Simulation summary

Calculations on sodium chromium telluride (NaCrTe2) [P-3m1] with DFT-r2SCAN yield an average volume per atom of 26.4 Å3/atom. Experimentally, ZrSe3 (P21/m) has a volume of 23.89 Å³/atom (diffraction). Calculations on ZrSe3 [P21/m] with r2SCAN+D3 yield an average volume per atom of 24.0 Å3/atom. With DFT-r2SCAN, we obtain for hafnium cobalt phosphide (HfCo2P2) [Pnma] an E_form of -0.81 eV per atom. With DFT-PBE, we obtain for intermetallic Cs6Au3Bi [C2/m] a theoretical density of 3.87 g/cm³, an energy relative to competing phases of 39 meV per atom and a cohesive energy E_c of 1.89 eV per atom. Calculations on samarium iron carbide (SmFeC2) [Amm2] (double counting: fixed, kelvin: 600) with PBEsol+DMFT at 600 K with a fixed double counting, paramagnetic (remark: 4f levels left out; 4f moments left out) yield an energy gap from paramagnetic DMFT of 0.0 eV, a mass renormalisation factor within DMFT of 1.7, a γ per formula unit (DMFT) of 12.6 mJ/(mol K²), a long-time μ_loc (DMFT) of 0.7 μB and an instantaneous local moment from dynamical mean-field theory of 1.88 μB. Calculations on CeRe5B4 [P2/m] with DFT-r2SCAN yield a magnetic moment of 0.00 Bohr magnetons per atom. Calculations on thallium technetium oxide (TlTcO3) [Fd-3m] with DFT-PBEsol yield a maximum local moment m_max of 0.45 μB, a volume magnetization μ_0M of 0.00 T, an absolute value of the spin polarization at E_F of 0.0 % and an energy of the lowest non-ferromagnetic order relative to the ferromagnetic state of -10 meV per magnetic atom. With DFT-HSE06, we obtain for NaRaSeF [P4/nmm] a computed band gap of 3.41 eV. Calculations on rubidium vanadium fluoride (RbVF3) [Fd-3m] with r2SCAN+U yield a maximum local moment m_max of 2.30 μB, a volume magnetization μ_0M of 0.42 T and an energy of the lowest non-ferromagnetic order relative to the ferromagnetic state of 1 meV per magnetic atom. Calculations on sodium niobium oxide (NaNbO2) [P63/mmc] with DFT-PBE yield a theoretical density of 5.49 g/cm³, an energy relative to competing phases of -53 meV per atom and a cohesive energy E_c of 5.80 eV per atom. Calculations on cesium lithium cobalt chloride (Cs2LiCoCl6) [P-3m1] (gap: HSE06, wavelength: 589, thickness: 500) with r2SCAN+rVV10 with independent particles and HSE06's gap, at long wavelengths yield an independent-particle refractive index in the long-wavelength limit of 1.80 and a long-wavelength birefringence in the independent-particle approximation of 0.000. In the lab, Mg2Pb (Fm-3m) shows a volume of 26.62 Å³/atom (diffraction). Calculations on intermetallic Mg2Pb [Fm-3m] with DFT-r2SCAN yield an average volume per atom of 26.5 Å3/atom.